Zr3Pd3CdAs2 (space group Imm2) by r2SCAN+rVV10 → calculated density 8.02 g/cm^3, formation energy with respect to competing phases 241 meV/atom, cohesive energy 5.04 eV per atom
Cu3In5Sn (space group P3m1) by r2SCAN meta-GGA → atomic volume 20.9 Å³/atom
Lu2Hf2N (space group P-3m1), compare: mixture by PBEsol against the same mixture relaxed again → PBEsol energy relative to the mixture of competing phases 97 meV/atom
cubic hafnium zirconium carbide (Hf2Zr6C7) (space group P4332) by r2SCAN meta-GGA → rigidity modulus 157 GPa, Young's modulus E 375 GPa
monoclinic SnTeO4F2 (space group P2/c) by HSE06 hybrid DFT → calculated direct gap Eg^dir 3.43 eV, calculated band gap including spin-orbit coupling 3.26 eV
hexagonal Sr-Th-Al compound SrTh3Al8 (space group P6/mmm) by r2SCAN meta-GGA → formation energy per atom -0.41 eV per atom
orthorhombic Ba-Al compound BaAl3(131) slab (space group Cmcm) by r2SCAN meta-GGA → surface energy σ 0.81 J m-2
hexagonal Be4Se3S (space group P63mc) by the study of doping limits (r2SCAN, against HSE06's band edges) → E_pin(p-type) − E_VBM -0.70 eV, CBM energy minus n-type Fermi-level pinning energy 1.08 eV
trigonal titanium molybdenum carbide (TiMo3C4) (space group P-3m1) by r2SCAN meta-GGA → atomic volume 10.2 Å³/atom
HfZr2N (space group Cmc21), (041) surface by r2SCAN meta-GGA → surface energy σ 2.06 J m-2
rhombohedral LaAlO3 (space group R-3c) by r2SCAN+rVV10 → atomic volume 10.8 Å³/atom; vs observed: volume 11.05 Å³/atom (diffraction)
orthorhombic Al8InNa6Rb17F48 (space group Immm) by r2SCAN meta-GGA → rigidity modulus 24 GPa, Young's modulus E 62 GPa